First-principles data

trigonal Cs2Mg2PtTiSb2O12 (P312, No. 149) was studied in r²SCAN, where its formation energy equals -2.1 eV per atom.
Within r²SCAN, trigonal Ti2Cd2O (titanium cadmium oxide) (P-3m1, No. 164) is found to have a mean surface energy of the equilibrium shape of 0.95 J/m², a share of the equilibrium shape on its main form of face of 33 %, a flatness of the equilibrium shape of 1.29, an elongation of the equilibrium shape of 1, a sphericity of the equilibrium shape of 0.88 and a formation energy of a 5 nm particle of -0.979 eV per atom.
tetragonal ThCd2SiP4 (I-42m, No. 121) was studied in r²SCAN, where its shear modulus equals 30 GPa and its Young's modulus equals 80 GPa.
Within the study of adsorption in BEEF-vdW (on RPBE's structures), tetragonal Cu3SbTe4 (112) (I-42m, No. 121) (slab: large) is found to have a spread of the adsorption energy of H over BEEF-vdW's ensemble of 0.07 eV, a spread of the adsorption energy of CO over BEEF-vdW's ensemble of 0.12 eV and a spread of the adsorption energy of H less that of CO over BEEF-vdW's ensemble of 0.14 eV.
A (001)-oriented surface of monoclinic BaSb3 (barium antimonide) (C2/m, No. 12) was studied in r²SCAN+rVV10, where its surface energy equals 0.5 J/m².
tetragonal manganese mononitride (MnN) (P4/mmm, No. 123) was studied in r²SCAN, where its bulk modulus equals 123 GPa. In experiments on MnN (I4/mmm), the bulk modulus is 173 GPa (powder, X-ray diffraction in a diamond anvil cell).
CsAlTiO4 (Pna21) was studied in r²SCAN, where its volume equals 18 Å³ per atom.
orthorhombic Ca3AlGe2 (calcium aluminum germanide) (Pnma, No. 62) was studied in r²SCAN, where its shear modulus equals 29 GPa and its Young's modulus equals 71 GPa.
thortveitite-type cadmium pyrovanadate was studied in HSE, where its calculated band gap equals 4.1 eV.
Within r²SCAN, trigonal Mn-Ni-Pt compound MnNi2Pt3 (20-21) (P-3m1, No. 164) is found to have a work function of 5.0 eV.
Within r²SCAN, tetragonal Ta-Co-Al compound TaCo4Al3 (I4/mmm, No. 139) is found to have a largest atomic moment of 0.77 μB, a magnetisation of 0.27 T, a size of the spin polarisation at Fermi level of 45 % and a lead of parallel spins over the best other order of 19 meV per magnetic atom.
Within r²SCAN, rhombohedral Rb4Sc14Se14S7 (R3, No. 146) is found to have a density of 3.82 g/cm³, an energy above competing phases of 24 meV/atom, a cohesive energy of 4.95 eV/atom and a states at Fermi level of 0.27 per eV per atom.
orthorhombic NiMoO(PO4)2 (Pnma, No. 62) was studied in r²SCAN+U, where its capacity on filling it with Li equals 73 mAh/g.
Within r²SCAN, trigonal Zr2CoAs2 (zirconium cobalt arsenide) (P-3m1, No. 164) is found to have a volume of 17 Å³ per atom.
Within r²SCAN, rhombohedral Gd3BiO6 (gadolinium bismuth oxide) (R-3, No. 148) is found to have a magnetic moment of 0.0 μB per atom.
Within r²SCAN, hexagonal La3TaSe3S4 (P63, No. 173) is found to have a bulk modulus of 53 GPa.